Computed values

Crystal, Symmetry, Case, Functional, Volume [Å³/atom], expt.
Fe4Ni5, I4/m, -, DFT-PBEsol, 10.8, -
A15 V3Sn, -, ε_biax = -0.5% in the (111) plane, hybrid DFT (HSE06), 14.8, unstrained V3Sn (Pm-3n): volume 15.23 Å³/atom (diffraction)
ZnPdAg3, Cm, -, DFT (r2SCAN), 16.1, -
Ba2MgUO6, Fm-3m, ε_biax = +3% in the (111) plane, r²SCAN+SOC, 15.3, -
SrLaRu2Si2, P4mm, -, hybrid DFT (HSE06), 22.8, -
Cd2PbSiAs4, I-42m, -, PET-OMat-S (machine-learned potential), 28.0, -
tetragonal strontium tungstate, -, +3% [110] uniaxial strain, hybrid DFT (HSE06), 15.1, -
ZrTaRu2, P4/mmm, -1.2% uniaxial strain along [100], SCAN+rVV10, 16.3, -
CoCu3Sn4, P-3m1, -, MACE-MPA-0 (machine-learned potential), 18.7, -
ordered CdBeS0.5Se1.5, P3m1, -, DFT-PBEsol, 21.5, -
CoPt2Ni3Si6, P4mm, +0.5% [110] uniaxial strain, DFT (r2SCAN), 12.5, -
SiN2, Pa-3, -2.4% [001] uniaxial strain, mBEEF, 7.1, -
Cu2CdTiTe4, I-42m, -, AM05, 28.8, -
YZnPb, P6_3/mmc, ε_biax = -2.25% in the (11-20) plane, r²SCAN+rVV10+SOC, 22.9, -
LuCuSb2, P4/nmm, -, DFT (r2SCAN), 22.0, -
monoclinic benzene (C6H6), -, ε_biax = +3% in the (001) plane, rVV10, 9.5, "unstrained C6H6 (P21/c): volume 8.31 Å³/atom (120 K, diffraction)"
K2MgCoH6, P-3m1, 5 GPa, r²SCAN+rVV10, 11.6, -
CdAs2, I4122, -1% biaxial strain in the (110) plane, DFT (LDA), 23.4, -
ordered La2Zr1.5Ti0.5BiSb, C2, -, DFT (r2SCAN), 28.7, -
silver metasilicate, P2_12_12_1, -, DFT (r2SCAN), 13.4, volume 13.35 Å³/atom (diffraction)
PbHgSe2, P3m1, -, DFT-PBEsol, 29.2, -
W2Mo2CrN5, P3m1, +0.75% [0001] uniaxial strain, GAM, 9.9, -
Hg3Zn3Se4Te2, Cm, ε_biax = +1.6% in the (100) plane, DFT-PBEsol, 27.8, -
beta-uranium disilicide, P6/mmm, -, DFT (LDA), 17.0, volume 20.08 Å³/atom (diffraction)